First-principles data

formula  space group  system  experimental value  theory  result
barium zirconium oxide  I4/mcm  applied [110]–[001] shear of +2.25%  unstrained BaZrO3 (cubic perovskite, Pm-3m): smallest direct gap 4.86 eV (UV-visible transmittance)  DFT-HSE06  theoretical minimum direct energy gap 4.675 eV; energy relative to the unstrained structure 2.102 meV/atom; shear stress σs 2.042 GPa
Cd₃Pb₄S₃Se₄  R3m  -  -  DFT-HSE06  theoretical minimum direct energy gap 1.224 eV
Al₃As₃Ga₃PSb₂  Cm  +3% [100] uniaxial strain, lateral dimensions fixed  -  SCAN  theoretical minimum direct energy gap 1.074 eV
C4H11NO2S  Pmn21  +2.25% shear strain between [100] and [001]  -  optB88-vdW  theoretical minimum direct energy gap 6.623 eV